First-principles data

BaHgSnS<sub>4</sub> (space group Ama2, #40), cesium-for-barium substitution, substituted fraction x = 1/4 | PET-MAD-S 1.6 (machine-learned potential) | substitution energy E<sub>sub</sub>: 3.49 eV
Fe<sub>3</sub>Ir (space group R-3m, #166), (0001) surface, 4.3-Å-thick slab | PBEsol | net magnetic moment μ: 2.30 μ_B/atom
Al6P5Sb (space group C2) | PBEsol (remark: doubtful) | harmonic average of the effective mass of holes over crystal directions: 0.318 mₑ
Nb<sub>8</sub>Co (space group I4/mmm, #139) | HSE06 | ΔH<sub>f</sub>: 0.05 eV atom⁻¹
Lu<sub>2</sub>MoO<sub>6</sub> (space group I-42m, #121), (101) surface, 15.4-Å-thick slab | PBEsol | ionisation energy: 6.51 eV
Sc3S4 (space group P-1), Se substituting for S (4-fold site), 1 in 16 | LDA (remark: doubtful: it includes the strain energy of another functional's geometry) | substitution energy E<sub>sub</sub>: 0.70 eV
PdAu<sub>3</sub>In<sub>3</sub>Sn<sub>3</sub> (space group P3m1, #156), neutral gold-site vacancy (next to 1 Au, 1 In and 6 Sn), 30-atom supercell | r²SCAN | mean radial displacement of the defect's first coordination shell (positive outward): -0.122 angstrom | largest host-atom relaxation distance: 0.183 angstrom
CaMg<sub>3</sub>Cu<sub>3</sub> (space group P6<sub>3</sub>/m, #176), (0001) surface, 10.6-Å-thick slab | PBEsol | N(E) within ~0.2 eV of E<sub>F</sub>: 0.419 states/eV per atom
M'-YTaO<sub>4</sub>, arsenic-for-tantalum substitution, substituted fraction x = 1/4 | HSE06 | theoretical largest energy gap near the Fermi level: 5.674 eV | theoretical gap between the highest occupied and lowest unoccupied levels: 5.674 eV [experiment: YTaO4 (P2/c): optical gap = 5.1 eV (at an unstated temperature, from absorption and luminescence, on a powder)]
Mg<sub>4</sub>PdAu<sub>2</sub>, (0001) film, approximately 15 Å thick, indexed in the ordered unit cell, with Ag on the outermost Mg sites | PBEsol | N(E) within ~0.2 eV of E<sub>F</sub>: 0.357 states/eV per atom
2H-WTe<sub>2</sub>, sodium-for-tungsten substitution, substituted fraction x = 1/8 | rVV10 | substitution energy E<sub>sub</sub>: 1.14 eV
CaH2ZnSiO5 (space group Cc), neutral Si vacancy, 40-atom cell | r²SCAN | total spin moment m<sub>s</sub> of the cell: 2 Bohr magnetons | highest spin moment of any atom: 0.716 Bohr magnetons
TaSn2 (space group P6222), (0001) surface, 7.4 Å film | optPBE-vdW | vacuum work function: 4.37 eV
ScIn<sub>3</sub>S<sub>6</sub> (space group P2<sub>1</sub>/m, #11) | PBE0 | theoretical largest energy gap near the Fermi level: 2.795 eV | theoretical gap between the highest occupied and lowest unoccupied levels: 2.795 eV
CaScS<sub>2</sub> (space group R-3m, #166), neutral scandium-site vacancy, 28-atom supercell | PBEsol | N(E) within ~0.4 eV of E<sub>F</sub>: 0.330 states/eV per atom
TaVSi<sub>2</sub>As<sub>2</sub> (space group P4mm, #99), neutral arsenic-on-silicon antisite, 24 atoms per supercell, pure elements as reference | HSE06 (remark: doubtful: it includes the strain energy of another functional's geometry) | defect formation energy: 0.79 eV
VOF (space group P4<sub>1</sub>2<sub>1</sub>2, #92), (001) surface, 12.1-Å-thick slab | PET-OMat-S (machine-learned potential) | γ<sub>surf</sub>: 1.46 J/m²
Y<sub>2</sub>Pt<sub>3</sub>Cu (space group P6<sub>3</sub>/mmc, #194) | HSE06 | N(E) within ~0.4 eV of E<sub>F</sub>: 0.325 states/eV per atom
CaSb2O4 (space group C2/m), sheet, 1 layer | HISS | theoretical energy band gap: 4.54 eV
SrO<sub>2</sub> (space group Cmcm, #63) | PBEsol | volume: 17.0 Å³/atom [experiment: SrO2 (I4/mmm): volume = 13.76 Å³/atom (diffraction)]
NbWRh<sub>2</sub>Ni<sub>4</sub> (space group Cmmm, #65) | HISS | N(E) within ~0.4 eV of E<sub>F</sub>: 0.632 states/eV per atom | mixing energy relative to WRhNi<sub>2</sub> and NbRhNi<sub>2</sub> in the P4/mmm structure: 12.23 meV per atom
L10 VIr (space group P4/mmm, #123), lead-for-iridium substitution, substituted fraction x = 1/16 | SG4 | N(E) within ~0.4 eV of E<sub>F</sub>: 0.949 states/eV per atom
β-Ta<sub>2</sub>N, oxygen-for-nitrogen substitution (site 2 of 2), substituted fraction x = 1/9 | HSE06 | N(E) within ~0.4 eV of E<sub>F</sub>: 0.327 states/eV per atom
CsK<sub>3</sub>In<sub>6</sub> (space group I4mm, #107) | PET-OMat-S (machine-learned potential) (remark: doubtful: the cell and its end members may not have kept one structure) | mixing energy relative to Cs<sub>2</sub>In<sub>3</sub> and K<sub>2</sub>In<sub>3</sub> in the I4/mmm structure: 2.688 meV per atom
RhGaSb (space group F-43m), (110) surface, 8.6 Å film | PET-OMat-S (machine-learned potential) | γ<sub>surf</sub>: 0.75 J/m²
La<sub>2</sub>GeMoO<sub>8</sub> (space group I-4, #82), neutral germanium-site vacancy, 48-atom supercell | DD-RSH-CAM | theoretical largest energy gap near the Fermi level: 4.371 eV | theoretical gap between the highest occupied and lowest unoccupied levels: 4.371 eV | total spin moment m<sub>s</sub> of the cell: 4 Bohr magnetons | highest spin moment of any atom: 0.877 Bohr magnetons
TiPdNiGa (space group F-43m), (110) surface, 8.5 Å film | PBEsol | γ<sub>surf</sub>: 1.71 J/m²
BaCaZnSe3 (space group Cmcm), Sr substituting for Ba, 1 in 6 | SOGGA11 (remark: doubtful: it includes the strain energy of another functional's geometry) | substitution energy E<sub>sub</sub>: 0.31 eV
TaNb<sub>2</sub>Mo<sub>5</sub> (space group I4/mmm, #139), (100) surface, 9.0-Å-thick slab | LDA (remark: doubtful: it includes the strain energy of another functional's geometry) | γ<sub>surf</sub>: 3.17 J/m²
Pt<sub>3</sub>Se<sub>4</sub>Te<sub>2</sub>, vanadium-for-platinum substitution (next to 3 Se and 3 Te) in a sheet, substituted fraction x = 1/9 | PBEsol+SOC (remark: doubtful: the moment doesn't fit the electron count, so bands are partly filled on this k-mesh) | total spin moment m<sub>s</sub> of the cell: 1.135 Bohr magnetons | highest spin moment of any atom: 1.271 Bohr magnetons | largest absolute orbital contribution to an atom's magnetic moment: 0.023 Bohr magnetons
Hf<sub>2</sub>ZrTiO<sub>8</sub> (space group C2/m, #12), neutral oxygen-site vacancy (next to 1 Hf, 1 Ti and 1 Zr), 36-atom supercell | TASK | theoretical largest energy gap near the Fermi level: 3.083 eV | theoretical gap between the highest occupied and lowest unoccupied levels: 0.295 eV
Ag<sub>2</sub>CrGaF<sub>8</sub> (space group Cmmm, #65), (010) surface, 3.8-Å-thick slab | LDA | ionisation energy: 6.41 eV